Computed values

## Sc$_4$InN$_5$ (space group C2/m)
GGA-PBE results
calculated E$_g$: 0.74 eV

## bcc In (111) surface, film 7.7 angstroms in thickness
WC results
calculated E$_g$: 0.00 eV
expt.: bulk In (phase not stated): band gap 0 eV (a metal, no gap)

## CoSi$_2$, (110) slab, thickness of about 8 Å, with substitution of the outermost Si by Cu
GGA-PBEsol results
calculated E$_g$: 0.00 eV

## rock-salt GdN (001) surface, film 5.0 angstroms in thickness
GGA-PBE results
calculated E$_g$: 0.00 eV
expt.: GdN (Fm-3m): band gap 0.95 eV (film, 95 nm, optical absorption)

## beta-Cu$_2$HgI$_4$ (space group I$\bar{4}$2m)
LDA results
calculated E$_g$: 0.50 eV
expt.: Cu2HgI4 (I-42m): band gap 1.96 eV (film, optical measurement)

## CsKF$_2$ (110) surface (space group P4/mmm), film 8.6 angstroms in thickness
HSE06@PBE results
calculated E$_g$: 6.21 eV

## α-MgH2 (space group P42/mnm)
HSE06 results
calculated E$_g$: 4.84 eV

## NaHS, (100) film, about 11 Å thick (on the ordered crystal's own axes), with K for the outermost Na
HSE06@PBE results
calculated E$_g$: 3.90 eV

## monoclinic CoGe (space group C2/m), (100) surface, 16.9 Å film
GGA-PBEsol results
calculated E$_g$: 0.00 eV
expt.: bulk CoGe (P213): band gap 0 eV (metallic, no gap)

## SnGe$_3$O$_8$ (space group C222)
GGA-PBEsol results
calculated E$_g$: 1.73 eV

## TiPtSi (space group F-43m)
PBE0 results
calculated E$_g$: 2.39 eV

## Sc$_2$TiSiO$_7$ (space group Cm)
GW (G0W0 from PBEsol) results
calculated E$_g$: 6.48 eV

## lithium niobite (LiNbO$_2$), (11$\bar{2}$0) face, film 7.2 angstroms in thickness
r²SCAN results
calculated E$_g$: 0.52 eV

## wurtzite-derived MgGeN$_2$ (100) surface, film 13.7 angstroms in thickness
GGA-PBEsol results
calculated E$_g$: 1.44 eV
expt.: MgGeN2 (Pna21): band gap 4.28 eV (film, optical transmittance)

## WSeTe (space group P$\bar{3}$m1), freestanding sheet, 2 layers thick
HSE06@PBE results
calculated E$_g$: 1.34 eV

## double perovskite Sr$_2$ZnWO$_6$ (space group P2$_1$/c)
HSE06@PBE results
calculated E$_g$: 4.99 eV

## SnSi$_3$Ge$_4$ (space group P$\bar{4}$3m)
HSE03 results
calculated E$_g$: 0.64 eV

## TiSeTe (space group P3m1), freestanding sheet, 3 layers thick
PBE+rVV10L results
calculated E$_g$: 0.00 eV

## tetragonal WO3 (space group P4/ncc)
HSE06 results
calculated E$_g$: 1.86 eV
expt.: WO3 (phase not stated): band gap 2.6 eV (direct)

## In$_2$AlSb$_3$ (space group I$\bar{4}$m2)
HSE06@PBE results
calculated E$_g$: 0.91 eV

## KO$_3$Cl (space group Pnma)
HSE06@PBE results
calculated E$_g$: 7.25 eV
expt.: KO3Cl (P21/m): band gap 8.0 eV (reflection and photoemission yield spectra)

## rock-salt PbTe (space group Fm-3m), (001) surface, 16.4 Å film
GGA-PBE results
calculated E$_g$: 0.87 eV
expt.: bulk PbTe (Fm-3m): band gap 0.31 eV (direct)

## Mo$_3$Se$_5$S, freestanding sheet
GGA-PBE results
calculated E$_g$: 1.49 eV

## GaAlN$_2$ (space group P3m1)
GGA-PBE results
calculated E$_g$: 2.91 eV

## SrCaN (110) surface (space group P2/m), film 6.3 angstroms in thickness
AM05 results
calculated E$_g$: 0.00 eV

## O2-LiCoO2 (space group P63mc)
PBE+U results
calculated E$_g$: 2.16 eV

## TiTaGe2Si2 (space group C2), (100) surface, 4.3 Å film
rev-vdW-DF2 results
calculated E$_g$: 0.00 eV

## Cs2ScInF6 (space group Fm-3m)
HSE06 results
calculated E$_g$: 5.15 eV

## Bi$_4$S$_3$Te$_3$ (space group C2/m), freestanding sheet, 2 layers thick
PBE+D3(BJ) results
calculated E$_g$: 0.60 eV
expt.: bulk Bi2Te1.5S1.5 (alloy, R-3m): band gap 0.2 eV (ARPES at 10-80 K)

## SnGeO4 (space group P-421m)
GGA-PBE results
calculated E$_g$: 0.79 eV

## NiPt, (110) slab, t$_{film}$ ≈ 12 Å, surface ∥ parent {100}_cubic
GGA-PBE results
calculated E$_g$: 0.00 eV

## MgZnSi$_2$N$_4$ (space group P2/m)
GGA-PBE results
calculated E$_g$: 2.28 eV